Simulation summary

Compound & Space group & System & Method & Result & experimental value \\
\hline
Ag19B6Eu5 & No. 191 & - & PBE+U & ΔEf 0.18 eV per atom & - \\
AsClSi & No. 46 & - & PBE+D2 & computed smallest direct gap 1.127 eV & - \\
O7Sc2SiSn & No. 8 & - & MACE-MPA-0+D3(BJ) (machine-learned potential) & lowest optical phonon frequency at Γ (imaginary shown as negative) 69.68 cm^-1 & - \\
kappa-Al2O3 & - & -1.2% biaxial strain parallel to (010) & rigid-ion Morse (force field) & mean atomic volume 8.6 Å3/atom & unstrained Al2O3 (Pna21): volume = 8.97 Å³/atom (diffraction) \\